{"formula": "strontium uranate", "sg": "R-3m", "xc": "GGA-PBEsol", "static dielectric constant": 20.1}
{"formula": "(11-20) SrMg2As2 surface", "sg": "P-3m1", "case": "4.4 Å thick film", "xc": "GGA-PBEsol", "surface energy [J/m²]": 0.78}
{"formula": "Mg4SnTe5", "sg": "Imm2", "xc": "PET-OMat-S (machine-learned potential)", "formation energy [eV per atom]": -0.70}
{"formula": "Ga4BAs5", "sg": "R3m", "case": "boron-site silicon (Si(B)), 1-in-4 replacement", "xc": "HSE", "computed gap between filled and empty levels [eV]": 0.000}
{"formula": "V5S4", "sg": "I4/m", "case": "sulfur-site iodine (I(S)), 1-in-12 replacement", "xc": "GGA-PBEsol", "substitution energy [eV]": 3.05}
{"formula": "La3YCu4S4Te4", "sg": "P1", "xc": "PET-MAD-S 1.6+D3(BJ) (machine-learned potential)", "volume [Å³ per atom]": 22.8}
{"formula": "AsSeCl", "sg": "P6_3mc", "case": "2D sheet, number of layers: 2", "xc": "r2SCAN+D4", "cleavage energy [J/m²]": 0.33}
{"formula": "RuSbAs", "sg": "P2_1/c", "xc": "r²SCAN", "formation energy [eV per atom]": -0.35}
{"formula": "In3Al2N5", "sg": "I-4m2", "case": "neutral N vacancy (site 2 of 3), 50-atom cell, from the pure elements", "xc": "r2SCAN+D3(BJ)-ATM", "formation energy [eV]": 3.21}
{"formula": "(1 1 0) Ra2LaOsO6 surface", "sg": "Fm-3m", "case": "9.1 Å thick film", "xc": "r²SCAN", "remark": "not the ground state", "surface energy [J/m²]": 1.31}
{"formula": "(0 0 1) gallium monoxide surface", "sg": "P4_12_12", "case": "13.5 Å thick film", "xc": "r²SCAN", "work function [eV]": 5.41}
{"formula": "In4Al2N5As", "sg": "Cm", "case": "neutral arsenic-on-indium antisite (As(In)) (site 3 of 4), pure-element reservoirs, 36-atom supercell", "xc": "GGA-PBEsol", "formation energy [eV]": 1.78}
{"formula": "(1 1 0) VAu3 surface", "sg": "P4/nmm", "case": "6.6 Å thick film", "xc": "PET-OMat-S (machine-learned potential)", "surface energy [J/m²]": 1.09}
{"formula": "PtMn", "sg": "P4/mmm", "case": "platinum-site aluminum (Al(Pt)), 1-in-16 replacement", "xc": "HSE", "net spin moment of the cell [μB]": 0.000}
{"formula": "eulytite (bismuth orthosilicate)", "case": "silicon-site cobalt (Co(Si)), 1-in-6 replacement", "xc": "GW (G₀W₀@r2SCAN)", "remark": "doubtful", "computed widest gap near the Fermi level [eV]": 2.849, "experiment": "undoped Bi4Si3O12 (I-43d): optical gap 4.35 eV (single crystal, transmission cut-off wavelength)"}
{"formula": "(1 0 0) WRu4Al3 surface", "sg": "I4/mmm", "case": "10.6 Å thick film", "xc": "HISS", "density of states within about 0.2 eV of the Fermi level [states/eV per atom]": 0.263}
{"formula": "In4HgSeTe2", "sg": "P2/m", "case": "mercury-site gallium (Ga(Hg)), 1-in-4 replacement", "xc": "r2SCAN+SOC", "substitution energy [eV]": 0.27}
{"formula": "(11-20) Rb2LiRhBr6 surface", "sg": "P-3m1", "case": "14.5 Å thick film", "xc": "HSE", "ionization energy [eV]": 6.81}
{"formula": "(10-10) MgVN2 surface", "sg": "R-3m", "case": "6.7 Å thick film", "xc": "HISS", "computed band gap [eV]": 1.22}
{"formula": "rhombohedral perovskite KNbO3", "case": "Rb substituting for K, 1 in 7", "xc": "HSE", "computed widest gap near the Fermi level [eV]": 3.710, "computed gap between filled and empty levels [eV]": 3.710}
{"formula": "HfCo6Zn5", "case": "thin (010)-oriented layer, approx. thickness: 12 Å, orientation: {110} (parent cubic basis), substitution: Li for outermost Zn", "xc": "HISS", "remark": "doubtful", "magnetic moment [μB per atom]": 0.85}
{"formula": "Ta5GaB2", "sg": "Fmmm", "case": "neutral gallium-on-tantalum antisite (Ga(Ta)) (3-fold site), 32-atom simulation cell", "xc": "vdW-DF-cx", "density of states within about 0.4 eV of the Fermi level [states/eV per atom]": 0.484}
{"formula": "MnCoPtGa", "case": "thin (110)-oriented layer, film thickness ~8 Å", "xc": "DFT-LDA", "work function [eV]": 4.92}
{"formula": "TaCo2Ni", "case": "thin (100)-oriented layer, ~9 Å thick, outermost Co replaced by Ru", "xc": "HSE", "remark": "doubtful", "work function [eV]": 4.44}